Simulation summary

When Sn2 Ti1 (I4/mcm) is calculated with DFT-PBEsol, the formation energy is -0.29 eV atom⁻¹.
We ran GFN1-xTB (tight binding) on S2 Se2 Ti1 W1 (P-6m2) and found that its average volume per atom is 17.6 A^3/atom.
We ran DFT-PBEsol on Cd1 Mg1 S2 Se1 Sn1 (Cm) and found that its direction-averaged hole mass m<sub>h</sub> (harmonic mean) is 0.476 m_e, its Voigt–Reuss–Hill shear modulus is 30.84 GPa, its isotropic Young's modulus in the Voigt–Reuss–Hill (VRH) scheme is 80.51 GPa, its highest Γ-point phonon frequency of the simulation cell is 274.8 cm⁻¹, its ΔH<sub>mix</sub> relative to MgCdSnS<sub>3</sub> (P3m1) and MgCdSnSe<sub>3</sub> (P3m1) is 5.797 meV per atom and its ν (Hill average) is 0.305.
When S1 Tl2 (P-3m1) is calculated with DFT-r2SCAN, the unit cell dimension a is 4.179 angstrom, the c lattice constant is 6.307 angstrom, the mass per unit volume is 7.673 g/cm^3, the ⟨d<sub>NN</sub>⟩ is 2.930 angstrom and the mean Tl–neighbor distance (3 nearest neighbors) is 2.930 angstrom. Experimentally, it has a = 4.05, c = 6.063 Å (diffraction). Experimentally, S1 Tl2 (R-3) has a density of 8.39 g/cm³ (298 K).
We ran DFT-r2SCAN on Al1 Ga1 La1 Pd1 (R3m) and found that its calculated VBM–CBM gap is 0.00 eV.
When Bi3SbS4F4 (Pm) is calculated with r²SCAN+D3(BJ) (remark: doubtful: the cell and its end members may not have kept one structure), the ΔH<sub>mix</sub> relative to BiSF (Pnma) and SbSF (Pnma) is 1.157 meV per atom.
When Ag2ZnSnS3Te (Cm) is calculated with MACE-MPA-0+D3(BJ) (machine-learned potential), the Voigt–Reuss–Hill shear modulus is 11.64 GPa, the isotropic Young's modulus in the Voigt–Reuss–Hill (VRH) scheme is 32.45 GPa, the ν (Hill average) is 0.394, the speed of sound (longitudinal, polycrystalline) is 3.531 km/s, the polycrystalline transverse sound velocity is 1.478 km/s and the Θ<sub>D</sub> (elastic) is 171.8 K.
When Ge8 Ta1 V2 W1 (P-1) is calculated with PBEsol+DMFT, the long-time d-shell moment in the paramagnet (maximum over sites) is 0.189 μ_B, the largest instantaneous d-shell magnetic moment is 1.890 μ_B and the mass enhancement m*/m is 1.162.
When ordered RuSi<sub>0.5</sub>Ge<sub>1.5</sub> (P3m1) (in the Sn<sub>2</sub>SiGe<sub>3</sub> lattice) is calculated with TPSS (remark: doubtful: a control may not isolate what it is meant to, or may not be quite as described), the N(E) within ~0.2 eV of E<sub>F</sub> is 0.755 states/eV per atom.
We ran DFT-HSE06 on Al3 As4 Ga2 P1 (Imm2) (at 0.5 GPa) and found that its calculated VBM–CBM gap is 2.04 eV.
When Ga6 Nd1 Pd1 (P4/mmm) is calculated with optPBE-vdW, the formation energy is -0.47 eV atom⁻¹.
We ran HISS+SOC on SrLiAs (P-6m2) and found that its calculated smallest direct gap is 1.774 eV, its direction-averaged hole mass m<sub>h</sub> (harmonic mean) is 0.478 m_e, its Voigt–Reuss–Hill shear modulus is 30.27 GPa, its isotropic Young's modulus in the Voigt–Reuss–Hill (VRH) scheme is 73.17 GPa, its elastic stiffness coefficient c<sub>11</sub> is 99.72 GPa and its elastic stiffness coefficient c<sub>12</sub> is 24.02 GPa.